DFT results

We ran PBE on cubic Fe21Pt2C6 in Fm-3m and found that its largest atomic spin magnetic moment is 2.690 μB. When a sheet of CrPSe4 is calculated with PBEsol, the largest atomic spin magnetic moment is 2.799 μB. We ran PBEsol on perovskite rubidium manganese fluoride (lattice fixed to that of RbVF3) and found that its largest atomic spin magnetic moment is 4.048 μB. When rhombohedral FeNi2TeO6 in R3 is calculated with PBE, the largest atomic spin magnetic moment is 3.702 μB. When tetragonal Mn4Ga5Sn in P4/m is calculated with PBE, the largest atomic spin magnetic moment is 2.980 μB. When NaFeO2 in C2/m (-2% uniaxial strain along [001]) is calculated with r²SCAN, the largest atomic spin magnetic moment is 4.066 μB. In experiments on unstrained NaFeO2 (β, Pna21), the ordered moment is 4.2 μB (for Fe, 290 K). When CdCl2-type CoCl2 in R-3m (+0.8% uniaxial strain along [11-20]) is calculated with rVV10, the largest atomic spin magnetic moment is 2.505 μB, the total energy per atom referenced to zero strain is 0.225 meV/atom and the uniaxial stress (tension positive) is 0.427 GPa. When unstrained CoCl2 (R-3m) is measured, the ordered moment is 3 μB (for Co, neutron diffraction). We ran PBEsol on rhombohedral NaCrSe2 in R-3m (+1.5% shear deformation between [0001] and [1-100]) and found that its largest atomic spin magnetic moment is 2.794 μB, its total energy per atom referenced to zero strain is 0.382 meV/atom and its shearing stress (τ) is 0.422 GPa. As measured, unstrained NaCrSe2 (R-3m) has an ordered moment of 2.3 μB (for Cr, neutron diffraction). We ran PBEsol on hexagonal CsVBr3 in P63/mmc ((10-10)-plane biaxial strain: +1.5%) (remark: not the ground state) and found that its largest atomic spin magnetic moment is 2.479 μB, its total energy per atom referenced to zero strain is 1.518 meV/atom and its ⟨σ∥⟩ (tension positive) is 0.508 GPa. In the lab, unstrained CsVBr3 (CsNiCl3 type, P63/mmc) shows an ordered moment of 1.87 μB (for V, neutron diffraction). We ran r²SCAN on orthorhombic MnAlF5 in Cmcm and found that its largest atomic spin magnetic moment is 4.640 μB. When MnAlF5 (phase not stated) is measured, the ordered moment is 4.05 μB (for Mn, 1.2 K). When monoclinic BiMnSe3 in C2/m is calculated with r²SCAN, the largest atomic spin magnetic moment is 3.288 μB. When CdCu3SnSiO8 in R3m (-3% biaxial strain in the (0001) plane, other dimensions held) is calculated with PBEsol, the largest atomic spin magnetic moment is 0.605 μB and the ⟨σ∥⟩ (tension positive) is -11.14 GPa. When monoclinic Mn2P2S3Se3 in Cm ((001)-plane biaxial strain: -1%) is calculated with PBE0, the largest atomic spin magnetic moment is 4.435 μB. When unstrained MnPS1.5Se1.5 (alloy, layered rhombohedral, MnPSe3 type, R-3) is measured, the ordered moment is 4.37 μB (for Mn, 15 K, neutron magnetic PDF). When a sheet of CrGaS2I2 is calculated with r²SCAN, the largest atomic spin magnetic moment is 3.009 μB. We ran PBE+U on orthorhombic Gd2Ni3In9 in Cmcm and found that its largest atomic spin magnetic moment is 6.990 μB. We ran SCAN on LiMnO2 in P-1 and found that its largest atomic spin magnetic moment is 3.563 μB. Experiment gives LiMnO2 (Pmmn) an ordered moment of 3.69 μB (for Mn, 11 K, neutron powder diffraction). We ran MS2 on monoclinic Li3Al2NiO6 in C2/m and found that its largest atomic spin magnetic moment is 0.829 μB. We ran PBEsol on monoclinic Na2MnFeF6 in C2/m (remark: not the ground state) and found that its largest atomic spin magnetic moment is 4.606 μB. We ran PBE+U on monoclinic V3Sn2O9 in Cc and found that its largest atomic spin magnetic moment is 1.050 μB. We ran PBE on orthorhombic HfV3S4O4 in Cmmm (lattice fixed to that of HfW3S4O4) (remark: doubtful) and found that its largest atomic spin magnetic moment is 1.188 μB. When trigonal TiNbFe4 in P3m1 is calculated with PBE, the largest atomic spin magnetic moment is 1.680 μB. We ran rSCAN on tetragonal CuGe2Sn3O6 in P4mm and found that its largest atomic spin magnetic moment is 0.105 μB. We ran PBEsol on monoclinic CdMnSeTe in Cm (-1.5% biaxial strain parallel to (001), zero out-of-plane strain) and found that its largest atomic spin magnetic moment is 4.289 μB, its total energy per atom referenced to zero strain is 4.560 meV/atom and its ⟨σ∥⟩ (tension positive) is -1.678 GPa. When monoclinic MoSn2S6 in C2/m is calculated with HSE06, the largest atomic spin magnetic moment is 1.713 μB.